Computed values

Within SevenNet-l3i5 (machine-learned potential), SnSc6GeTe4 (space group C2/m, #12) is found to have a modulus of rigidity (Hill average) of 21.93 GPa, an aggregate Young's modulus Y (VRH) of 56.70 GPa, an isotropic Poisson ratio (VRH) of 0.292, an isotropic aggregate VP of 3.787 km s⁻¹, a transverse wave speed cT in a polycrystalline solid of 2.051 km s⁻¹ and an elastic Debye temperature θD of 230.7 K.
Within DFT-PBEsol, SnBa3O5 (space group P-43m, #215) (constrained to the Ba3GeO5 lattice) is found to have a modulus of rigidity (Hill average) of 18.66 GPa, an aggregate Young's modulus Y (VRH) of 52.61 GPa, a C11 of 112.5 GPa, a C12 of 89.95 GPa and a C44 of 26.19 GPa.
Within PET-OMat-S (machine-learned potential), Ni3Pt2Fe3Mn2 (space group P4/mmm, #123) is found to have a modulus of rigidity (Hill average) of 69.59 GPa, an aggregate Young's modulus Y (VRH) of 184.0 GPa, a C11 of 267.3 GPa, a C12 of 77.90 GPa, a C13 of 158.4 GPa and a C33 of 244.2 GPa.
NiPt2Hf3Ge3 (space group P3m1, #156) was studied in PET-OMat-S+D3(BJ) (machine-learned potential), where its modulus of rigidity (Hill average) equals 66.36 GPa, its aggregate Young's modulus Y (VRH) equals 173.8 GPa, its C11 equals 241.4 GPa, its C12 equals 110.5 GPa, its C13 equals 101.4 GPa and its C33 equals 261.0 GPa.
Within DFT (r2SCAN), Li4NiN2 (space group Immm) (remark: not the ground state) is found to have a modulus of rigidity (Hill average) of 27.15 GPa, an aggregate Young's modulus Y (VRH) of 69.55 GPa, an isotropic Poisson ratio (VRH) of 0.281, an isotropic aggregate VP of 6.355 km s⁻¹, a transverse wave speed cT in a polycrystalline solid of 3.507 km s⁻¹ and an elastic Debye temperature θD of 504.0 K.
Within PET-OMat-S (machine-learned potential), Rh3RbO6 (space group C2/m, #12) is found to have a modulus of rigidity (Hill average) of 27.41 GPa, an aggregate Young's modulus Y (VRH) of 69.88 GPa, an isotropic Poisson ratio (VRH) of 0.275, an isotropic aggregate VP of 4.234 km s⁻¹, a transverse wave speed cT in a polycrystalline solid of 2.360 km s⁻¹ and an elastic Debye temperature θD of 307.1 K.
CdHgBeS3 (space group Imm2, #44) was studied in MACE-MPA-0 (machine-learned potential), where its modulus of rigidity (Hill average) equals 20.48 GPa, its aggregate Young's modulus Y (VRH) equals 54.81 GPa, its isotropic Poisson ratio (VRH) equals 0.338, its isotropic aggregate VP equals 3.980 km s⁻¹, its transverse wave speed cT in a polycrystalline solid equals 1.969 km s⁻¹ and its elastic Debye temperature θD equals 235.2 K.
Within PET-OMat-S (machine-learned potential), Tl4SiGeS10 (space group P1, #1) is found to have a modulus of rigidity (Hill average) of 10.15 GPa, an aggregate Young's modulus Y (VRH) of 25.04 GPa, an isotropic Poisson ratio (VRH) of 0.233, an isotropic aggregate VP of 2.632 km s⁻¹, a transverse wave speed cT in a polycrystalline solid of 1.553 km s⁻¹ and an elastic Debye temperature θD of 163.9 K.
Zr3P4 (space group I-43d) was studied in SevenNet-l3i5 (machine-learned potential), where its modulus of rigidity (Hill average) equals 43.08 GPa, its aggregate Young's modulus Y (VRH) equals 117.9 GPa, its C11 equals 203.4 GPa, its C12 equals 123.3 GPa, its C44 equals 45.22 GPa and its isotropic Poisson ratio (VRH) equals 0.369.
Within MACE-MPA-0 (machine-learned potential), NiCo2RuGe4 (space group Pm, #6) is found to have a modulus of rigidity (Hill average) of 62.74 GPa, an aggregate Young's modulus Y (VRH) of 163.9 GPa, an isotropic Poisson ratio (VRH) of 0.306, an isotropic aggregate VP of 5.152 km s⁻¹, a transverse wave speed cT in a polycrystalline solid of 2.724 km s⁻¹ and an elastic Debye temperature θD of 376.6 K.
Ga2AlAs2Bi (space group P3m1, #156) (constrained to the Ga2AlAs2Sb lattice) was studied in DFT-PBEsol, where its modulus of rigidity (Hill average) equals 26.70 GPa, its aggregate Young's modulus Y (VRH) equals 70.55 GPa, its C11 equals 100.4 GPa, its C12 equals 51.60 GPa, its C13 equals 39.58 GPa and its C33 equals 129.9 GPa.
La2TaNbN4O2 (space group Pm) was studied in DFT-PBEsol, where its modulus of rigidity (Hill average) equals 90.34 GPa, its aggregate Young's modulus Y (VRH) equals 231.3 GPa, its isotropic Poisson ratio (VRH) equals 0.281, its isotropic aggregate VP equals 6.046 km s⁻¹ and its transverse wave speed cT in a polycrystalline solid equals 3.340 km s⁻¹.
Within SevenNet-0 (machine-learned potential), AlGa2NiRu2Ti3 (space group Amm2, #38) is found to have a modulus of rigidity (Hill average) of 29.65 GPa, an aggregate Young's modulus Y (VRH) of 83.49 GPa, an isotropic Poisson ratio (VRH) of 0.408, an isotropic aggregate VP of 5.181 km s⁻¹, a transverse wave speed cT in a polycrystalline solid of 2.042 km s⁻¹ and an elastic Debye temperature θD of 280.5 K.
Within rVV10, C4Cl4S3 (space group P-1) is found to have a modulus of rigidity (Hill average) of 5.74 GPa, an aggregate Young's modulus Y (VRH) of 15.19 GPa and an isotropic Poisson ratio (VRH) of 0.324.
ordered La2S0.5Se2.5 (space group Immm, #71) was studied in PET-OMAD-S (machine-learned potential), where its modulus of rigidity (Hill average) equals 14.73 GPa, its aggregate Young's modulus Y (VRH) equals 39.67 GPa, its isotropic Poisson ratio (VRH) equals 0.347, its isotropic aggregate VP equals 3.445 km s⁻¹, its transverse wave speed cT in a polycrystalline solid equals 1.668 km s⁻¹ and its elastic Debye temperature θD equals 178.0 K.
Within MACE-MPA-0 (machine-learned potential), Mg7Se5Te2 (space group R3m, #160) is found to have a modulus of rigidity (Hill average) of 16.40 GPa, an aggregate Young's modulus Y (VRH) of 43.98 GPa, a C11 of 71.50 GPa, a C12 of 33.52 GPa, a C13 of 30.77 GPa and a C33 of 80.89 GPa.
ordered Sn0.4Si0.2Ge0.4 (space group Cm, #8) was studied in PET-OMAD-S (machine-learned potential), where its modulus of rigidity (Hill average) equals 26.23 GPa, its aggregate Young's modulus Y (VRH) equals 67.78 GPa, its isotropic Poisson ratio (VRH) equals 0.292, its Vickers hardness HV from an empirical formula equals 3.961 GPa, its isotropic aggregate VP equals 4.162 km s⁻¹ and its transverse wave speed cT in a polycrystalline solid equals 2.256 km s⁻¹.
Pt2Nb (space group Fd-3m, #227) was studied in PET-OMat-S (machine-learned potential), where its modulus of rigidity (Hill average) equals 102.4 GPa, its aggregate Young's modulus Y (VRH) equals 268.0 GPa, its C11 equals 326.2 GPa, its C12 equals 187.4 GPa, its C44 equals 132.9 GPa and its isotropic Poisson ratio (VRH) equals 0.309.
Hg2Zn2SeTe3 (space group P3m1) was studied in SevenNet-0+D3(BJ) (machine-learned potential), where its modulus of rigidity (Hill average) equals 9.78 GPa, its aggregate Young's modulus Y (VRH) equals 27.41 GPa, its C11 equals 58.24 GPa, its C12 equals 41.89 GPa, its C13 equals 35.92 GPa and its C33 equals 73.76 GPa.
FePt (space group R-3m, #166) was studied in EAM (force field), where its modulus of rigidity (Hill average) equals 49.61 GPa, its aggregate Young's modulus Y (VRH) equals 137.7 GPa, its C11 equals 313.7 GPa, its C12 equals 173.5 GPa, its C13 equals 139.1 GPa and its C33 equals 312.2 GPa. Experiment gives FePt (P4/mmm) a shear modulus of 90.5 GPa (293 K, electromagnetic acoustic resonance) and a Young's modulus of 237.2 GPa (293 K, electromagnetic acoustic resonance).
Within DFT (r2SCAN), Al2CuAgO4 (space group P-6m2) is found to have a modulus of rigidity (Hill average) of 71.88 GPa, an aggregate Young's modulus Y (VRH) of 190.6 GPa, a C11 of 322.0 GPa, a C12 of 86.20 GPa and a C13 of 78.09 GPa.
Within DFT (r2SCAN), IrNbBa2O6 (space group Fm-3m, #225) is found to have a modulus of rigidity (Hill average) of 91.54 GPa, an aggregate Young's modulus Y (VRH) of 236.0 GPa, a C11 of 349.1 GPa, a C12 of 105.2 GPa and a C44 of 75.44 GPa.
C7H6FN3O4S2 (space group P1, #1) was studied in rVV10, where its modulus of rigidity (Hill average) equals 6.46 GPa, its aggregate Young's modulus Y (VRH) equals 16.99 GPa and its isotropic Poisson ratio (VRH) equals 0.314.
Y3SnN (space group Pm-3m) was studied in DFT-PBEsol, where its modulus of rigidity (Hill average) equals 65.53 GPa, its aggregate Young's modulus Y (VRH) equals 160.6 GPa, its C11 equals 193.8 GPa, its C12 equals 49.06 GPa, its C44 equals 61.32 GPa and its isotropic Poisson ratio (VRH) equals 0.225.
Y4CoCuS2 (space group Amm2) was studied in SevenNet-0 (machine-learned potential), where its modulus of rigidity (Hill average) equals 25.49 GPa, its aggregate Young's modulus Y (VRH) equals 69.10 GPa, its isotropic Poisson ratio (VRH) equals 0.355, its isotropic aggregate VP equals 4.622 km s⁻¹, its transverse wave speed cT in a polycrystalline solid equals 2.190 km s⁻¹ and its elastic Debye temperature θD equals 265.1 K.
Ir3Sc4 (space group R-3m, #166) was studied in SevenNet-0 (machine-learned potential), where its modulus of rigidity (Hill average) equals 28.65 GPa, its aggregate Young's modulus Y (VRH) equals 79.61 GPa, its C11 equals 160.5 GPa, its C12 equals 105.4 GPa, its C13 equals 100.2 GPa and its C33 equals 148.4 GPa.
Within DFT (r2SCAN), KNiO6I (space group P312) is found to have a modulus of rigidity (Hill average) of 33.51 GPa, an aggregate Young's modulus Y (VRH) of 85.50 GPa, a C11 of 190.2 GPa, a C12 of 73.94 GPa and a C13 of 24.08 GPa.
Hf3SSe5 (space group P31m, #157) was studied in MACE-MPA-0+D3(BJ) (machine-learned potential), where its modulus of rigidity (Hill average) equals 27.47 GPa, its aggregate Young's modulus Y (VRH) equals 65.52 GPa, its C11 equals 120.5 GPa, its C12 equals 16.53 GPa, its C13 equals 8.96 GPa and its C33 equals 45.38 GPa.
Within SevenNet-0 (machine-learned potential), Au5Nb3 (space group P4/mmm, #123) is found to have a modulus of rigidity (Hill average) of 15.04 GPa, an aggregate Young's modulus Y (VRH) of 43.87 GPa, a C11 of 175.5 GPa, a C12 of 172.6 GPa, a C13 of 167.4 GPa and a C33 of 225.0 GPa.
NiTiB (space group P-3m1, #164) was studied in MACE-MPA-0 (machine-learned potential), where its modulus of rigidity (Hill average) equals 82.31 GPa, its aggregate Young's modulus Y (VRH) equals 214.6 GPa, its C11 equals 286.6 GPa, its C12 equals 93.23 GPa, its C13 equals 134.8 GPa and its C33 equals 361.1 GPa.
Within r²SCAN+D3(BJ), ordered ZrBr2.5Cl0.5 (space group Amm2, #38) is found to have a modulus of rigidity (Hill average) of 8.89 GPa, an aggregate Young's modulus Y (VRH) of 22.09 GPa and an isotropic Poisson ratio (VRH) of 0.243.
ScTa2In3 (space group Cmmm) was studied in PET-MAD-S 1.6 (machine-learned potential), where its modulus of rigidity (Hill average) equals 35.57 GPa, its aggregate Young's modulus Y (VRH) equals 94.97 GPa, its isotropic Poisson ratio (VRH) equals 0.335, its isotropic aggregate VP equals 3.743 km s⁻¹, its transverse wave speed cT in a polycrystalline solid equals 1.865 km s⁻¹ and its elastic Debye temperature θD equals 228.3 K.